Computed values

SrTiO3–LaAlO3 perovskite superlattice with (110) orientation, 2 and 2 cation planes in turn, stress-free, space group P2/m, pseudocubic axes a ≤ b, single domain at 0 K and fixed strain by r2SCAN+rVV10 with PBEsol's Born charges and ε∞ (remark: this method missed its lab check; omits the quantum motion that keeps real SrTiO3 non-polar) => average static dielectric constant 48.4, cross-plane static dielectric constant κ 47.1, a-axis static dielectric constant 43.4, static dielectric constant along b 43.3, c-axis static dielectric constant 58.4
TaHCl3⁻ formation by electron attachment to gas-phase TaHCl4 with loss of a neutral chlorine atom by B2GP-PLYP-D3(BJ)//ωB97X-D3(BJ) (remark: not checked against measurements) => thermodynamic threshold energy at 0 K 2.48 eV
SiH2(CH2CH3)(N(CH3)2) + AlH(C2H5)2 product channel of the gas-phase SiH3N(CH3)2 + Al(C2H5)3 reaction by CCSD(T)//ωB97X-D3(BJ) (remark: not checked against measurements) => enthalpy of reaction at 298 K -10.2 kJ/mol
α-quartz SiO2 in P3221, Cd on Si's site, net spin 1 μB at charge -1 and 0 μB at charge -2 by DD-r2SCAN (remark: such values missed their lab check) => emission linewidth at 0 K for electron capture by the -1 charge state 0.60 eV
NiAl in Pm-3m, free-standing 1.07 nm thick (111) film, 13 atomic layers, both faces Al-terminated by RPBE on rescaled r2SCAN geometries (remark: this method missed its lab check on elements' work functions) => Φ 4.11 eV
peroxo defect of charge +2 arising from hole self-trapping in noncrystalline In-Ga oxide (In:Ga molar ratio 3:1) by HISS (remark: a learned potential made the glass; not checked against measurements, and a related check on crystals missed) => standard deviation of the transition level ε(+2/0) over sites at the valence band maximum 0.13 eV, VBM-referenced (+2/0) transition level standard deviation over sites at the upper edge of the valence band 0.11 eV
beta-Si3N4 in P63/m, Mg on Si's site next to a vacancy of N, in its lowest form at each charge by DD-r2SCAN (remark: the supercell may bias an open shell's anisotropy; not checked against measurements) => lowest principal elastic dipole moment at charge -2 and E_F = E_v (positive sign: defect expands the lattice) 5.1 eV, middle eigenvalue of the elastic dipole tensor, charge state -2, E_F at the valence band maximum (positive for lattice expansion) 14.0 eV, largest elastic dipole eigenvalue at charge -2, Fermi energy at the valence-band maximum (positive if the lattice expands) 17.5 eV
wurtzite AlN containing 33.3 at.% lanthanum relative to total cations, (0001) film, -3% epitaxial strain, one Al32La16N48 SQS supercell by LDA (remark: the same calculation in r2SCAN+rVV10 missed its lab check) => ε_∞,⊥ 6.74, out-of-plane optical dielectric constant (parallel to c) 6.79
Rh(C2H4)2Cp adsorbed on Rh(111) precovered with 5.1 O per nm², in-plane cell area 1.57 nm² by optB88-vdW//rev-vdW-DF2 (remark: the same calculation in rev-vdW-DF2 missed its lab check on clean surfaces) => formation energy (against Rh(C2H4)2Cp(g)) -1.49 eV, ΔΔE_ads vs. clean surface (positive = weaker binding) -0.11 eV
m-HfO2 (001) slab in vacuum (P21/c, 6 cation layers), 2 HF(ads) per side per cell, cell area 26 Å² by r2SCAN+rVV10 (remark: not checked against measurements; sensitive to the arrangement of H) => mean bond length of F bound to 1 cation (at the face with the higher vacuum level) 1.96 Å, mean Bader charge of F bound to 1 cation (at the face with the higher vacuum level) -0.73 e, mean d(M–F_2c) on the higher-E_vac face 2.14 Å, ⟨q_Bader⟩ of F bound to 2 cations at the higher-E_vac surface -0.76 e, mean d(M–O_3c) on the higher-E_vac face 2.07 Å, ⟨q_Bader⟩ of O bound to 3 cations at the higher-E_vac surface -1.29 e
the gas-phase dissociative ionization e⁻ + HfCl3(Me-amd) → HfCl2(Me-amd)⁺ + Cl + 2 e⁻, Me-amd: N,N'-dimethylacetamidinato by PBE0-D3(BJ)//ωB97X-D3(BJ) (remark: not checked against measurements) => thermodynamic threshold energy at 0 K 10.56 eV
solid Zr(mmp)2(OtBu)2, molecular crystal, space group P212121, 4 formula units per primitive cell, an ordered model of a disordered crystal by rev-vdW-DF2 => d_avg(Zr–O) 2.146 Å, smallest intermolecular H–H separation 2.21 Å, nearest C–H distance between neighboring molecules 2.82 Å, nearest O–H distance between neighboring molecules 2.65 Å
bare, unpassivated (110) RuAl, Co atom (bonded to 5 C and Co, and to 2 Al and Ru of the surface) of intact adsorbed dicobalt hexacarbonyl tert-butylacetylene, adsorption density 1.00 nm⁻² by r2SCAN+rVV10 (remark: at best metastable, as a reacted form is lower) => shortest Co–C bond length 1.93 Å, distance from Co to its farthest bonded C neighbor 2.07 Å, d(Co–Co) 2.50 Å, distance from Co to the nearest surface Al atom 2.57 Å, longest Co–Al(surf) bond length 2.59 Å, Co–Ru(surf) bond length 2.63 Å
Ni(CH3N(CH3)CH2C(CH3)O) adsorbed on Ni-terminated δ-Ni2Si(100) (axes b < a < c) by rev-vdW-DF2 => minimum adsorbate–surface Ni–Si distance 2.30 Å, shortest adsorbate-surface Ni-Ni bond length 2.43 Å, minimum adsorbate–surface N–Ni distance 2.05 Å, Ni–C bond length in the adsorbate 2.08 Å, largest C-C bond length inside the adsorbate 1.53 Å, Ni–O bond length in the adsorbate 1.91 Å
gaseous RuCp(CO), name: carbonyl(cyclopentadienyl)ruthenium by PBE0-D3(BJ)//ωB97X-D3(BJ) (remark: not checked against measurements) => vertical ionization energy 6.67 eV, first adiabatic ionization energy 6.50 eV, vertical electron affinity EA_v 0.93 eV, EA_ad 1.20 eV, anion vertical detachment energy 1.38 eV
bilayer of GaSe-type Ga2SSe (Se-Ga-Ga-S from the bottom) on H-MoTe2 midway between AbA BccB and AbA CaaC stacking, stacking written from the bottom layer up, anion sites capitalized, lattice mismatch fully accommodated by strain by HSE06-D3(BJ) on r2SCAN+rVV10 geometries (remark: not checked against measurements) => potential step (top vacuum minus bottom vacuum) -170.4 mV
acidic Ge–S hydrolysis (cluster: GeH2(OH)-SGeH3, model for: GeS2, etchant: aq. H3O⁺), direct reaction in 1 M etchant without forming an adduct, 3 extra explicit solvent waters by ωB97M-V/SMD//B3LYP-D4 (remark: this method missed its lab check; probably too high, as the hydronium must stay beside the bond) => effective activation Gibbs energy at 25 °C (maximum rise above the lowest preceding minimum, reactants included) 104.6 kJ/mol, log10 of the Eyring rate constant per bond (s⁻¹) at 25 °C and 1 M etchant -5.5, dilute-limit log k at 25 °C (k = second-order Eyring rate constant per bond in M⁻¹ s⁻¹) -5.5
reaction Si(CH3)(N(C(CH3)(NCH3))(CH3))* → Me-amd* + SiCH3* on Ru(0001), Me-amd: N,N'-dimethylacetamidinate by harmonic transition-state theory on r2SCAN+rVV10//rev-vdW-DF2 (remark: the same calculation in rev-vdW-DF2 missed its lab check on barriers) => log10 k_f(200 °C) in s⁻¹ 10.2, log10 k_f(300 °C) in s⁻¹ 10.8, log10 k_f(400 °C) in s⁻¹ 11.2, log10 of the reverse rate constant in s⁻¹ at 300 °C, per site at unit coverages 6.7
ZrO2 in P42/nmc, Ce on Zr's site by DD-RSH-CAM (remark: not checked against measurements) => lower limit of the stable charge states -1 e
gaseous SeH(vinyl), name: hydrido(vinyl)selenium by ωB97M-V//ωB97X-D3(BJ) (remark: the ion is at best metastable) => Se 4p AO contribution to the excess-electron MO (optimized anion) 44 %, C 2p AO contribution to the excess-electron MO (optimized anion) 34 %, C 2s AO contribution to the excess-electron MO (optimized anion) 11 %, H 1s AO contribution to the excess-electron MO (optimized anion) 6 %, root-mean-square orbital radius r_rms of the excess electron (relaxed anion) 2.1 Å
Hf2Si2O5N2 glass, reaction Si-N + NH3 → Si-NH2 + H-N of one molecule with one Si-N bond, one representative bond, length 1.7 Å, reacting Si center with 2 O and 2 N neighbors, departing N with 3 Si at 122° and 123° relative to the bond by transition-state theory on r2SCAN+rVV10 (remark: not checked against measurements; a learned potential made the glass; other bonds change too; may be several orders of magnitude too high; the search is unsure in glasses with a metal; includes the molecule's move from another atom, where it may react more easily; rough, as the saddle's unstable mode wasn't resolved; the attacked bond doesn't fully break; a higher saddle may lie on the way; no tunnelling or back reaction) => intrinsic rate constant at 25 °C with the molecule in place at the bond (log10 of the value in s⁻¹) -48.0
interstitially dissolved F in the subsurface region of Al3Sc(111) terminated by Al and Sc, fluorine overlayer of 10.3 atoms/nm² (9 per cell), most loosely bound atom at its most stable interstitial site within a depth of 2.15 Å, others left adsorbed by RPBE on rescaled rev-vdW-DF2 geometries (remark: the same calculation in rev-vdW-DF2 missed its lab check on pure metals; reference state: metastable, as a structure with a displaced host atom lies lower) => energy relative to the F adatom 1.28 eV
non-crystalline In–Ga–Zn oxide with [In]:[Ga]:[Zn] = 2:2:1, O atom (bonded to 3 Ga; 3.47 Å from the defect) at interstitial H (charge -1; as a hydroxyl; nearest metals Ga at 2.7 Å, In at 2.7 Å, In at 2.8 Å, In at 2.9 Å and In at 3.1 Å) by r2SCAN (remark: such values missed their lab check; a learned potential made the glass; metals trap two of the electrons, and in HSE06 such forms are almost never as stable as charge +1) => oxygen-17 quadrupolar coupling C_Q 3.59 MHz, asymmetry η_Q of the quadrupole coupling tensor 0.68
near-interface dangling-bond defect on a Si atom bonded to three O atoms, in SiO2 on the polar (0001)/(000-1) surfaces of 4H-SiC, 4.6 Å into the amorphous SiO2 from interface 1, the Si face, (0001), of 4H-SiC against SiO2, total charge 0, reaction: Si• + H2O → Si-OH + H by RPBE (remark: one path at one site in one model; a higher saddle may be missing; more than one step, with one saddle converged; not checked against measurements) => forward reaction barrier 0.38 eV, E_a,rev 0.59 eV
PdF3 in R-3c, no. 167 by rev-vdW-DF2 (remark: open d shells are described poorly without a U; only collinear orders in a small cell were searched) => net moment m per formula unit 0.70 Bohr magnetons, maximum on-site magnetic moment 0.49 Bohr magnetons [measured: PdF3 (R-3): ordered moment = 1.75 μB (powder, for Pd, neutron diffraction)]
bare Co(0001), bis(ethylcyclopentadienyl)ruthenium adsorbed on a full inhibitor layer of ethanol (bound by EtOH → C2H5O* + ½ H2; 5.4 per nm²), 1.47 nm² cell, gas at 10 Pa by transition-state theory on r2SCAN+rVV10 (remark: not checked against measurements; with estimated vibrations) => log10 of the equilibrium fractional coverage by the intact molecule at 250 °C, ignoring reactions -9.1
aqueous [Mn(C3H4N2)(OH)(H2O)4]⁺ ion, octahedral, sextet, ligand bound by 1 ring N, protonated at ring N; ligand, in any protonation state: pyrazole by ωB97M-V/SMD//B3LYP-D4 with no outer waters => Wiberg bond order between manganese and the coordinated ring nitrogen 0.18, Wiberg index for the manganese–hydroxide bond 0.29, lowest Mn–O(H2O) WBI 0.12, highest Wiberg bond index (WBI) between Mn and a coordinated water molecule 0.13
Mo in Im-3m, I on Mo's site by LAK + defect scattering theory => residual resistivity increase per at.% of defects, dilute limit 8.05 μΩ cm per at.%
LuNi in Pnma, no. 62, structure optimized with r2SCAN, axes chosen so that a > c > b by r2SCAN + SOC + Boltzmann transport with a constant relaxation time (remark: the same calculation in r2SCAN missed its lab check on Hall coefficients for a constant mean free path; a component's sign depends on the scattering that is assumed; so anisotropic that a polycrystal's value can lie far from the mean) => normal Hall coefficient at 295 K (low field along a, negative for n-type conduction) 0.941 ×10⁻¹⁰ m³/C, initial slope dρ_H/dB of the ordinary Hall resistivity for B ∥ b at 295 K (negative if electron-like) -0.837 ×10⁻¹⁰ m³/C, low-field ordinary Hall coeff. (295 K, B ∥ c, n-type negative) 2.43 ×10⁻¹⁰ m³/C, orientationally averaged weak-field ordinary Hall coefficient at 295 K 0.844 ×10⁻¹⁰ m³/C
Nb dopant on the Hf site at the 180° (010) domain wall in orthorhombic Pca2_1 HfO2, Pbca-like wall, tetragonal mode reversed, polar layers in registry, charge state +1, defect at (0, 0, 0) in the nonpolar parent cell, one defect per 53 Å² of wall, wall motion with O passing through the cation plane by HSE06 on r2SCAN+rVV10 geometries (remark: not checked against measurements; uncorrected for its images' field, which can attract the wall) => E_a for the wall step through the defect, easier direction 0.920 eV, ΔE‡ of the domain-wall step through the defect, harder direction 0.931 eV, overall barrier to wall passage through the defect, lower-barrier direction 1.081 eV, overall migration barrier of the domain wall past the defect in the harder direction 1.082 eV
clean Si(001)-(2×1) with one As atom in the nearest equivalent top-layer site not bonded to the reaction site, reaction SiH4(g) → SiH3* + H* (dissociative adsorption) at the two atoms of one dimer (bare Si and bare Si), A = 2.36 nm² per surface cell by transition-state theory on RPBE//r2SCAN+rVV10 (remark: r2SCAN+rVV10 missed its lab check on barriers) => log10(rate/s⁻¹) per free site from the gas at 1 Torr, 400 °C 0.0, log10(rate/s⁻¹) per free site from the gas at 1 Torr, 600 °C 0.7, log10(rate/s⁻¹) per free site from the gas at 1 Torr, 800 °C 1.2, log10(rate/s⁻¹) per free site from the gas at 1 Torr, 1000 °C 1.5
amorphous Al2O3 capacitor with TiN(001) electrodes and 5.2 excess O atoms per nm², O atom (bonded to 3 Al at 1.78 to 1.82 Å; 2.7 Å from the defect's centre; 3.8 Å into the amorphous Al2O3 from the electrode's outer plane) at an O vacancy (3.9 Å into the amorphous Al2O3 from the electrode's outer plane) in a stack by LAK ΔSCF on r2SCAN geometries (remark: atoms' shifts narrowly missed their lab check; one small model of the interface; the stack has a lower, rebuilt form; the oxide's binding energies are probably too high) => XPS binding energy of O 1s with respect to the Fermi level, calibrated to a single experimental line 531.83 eV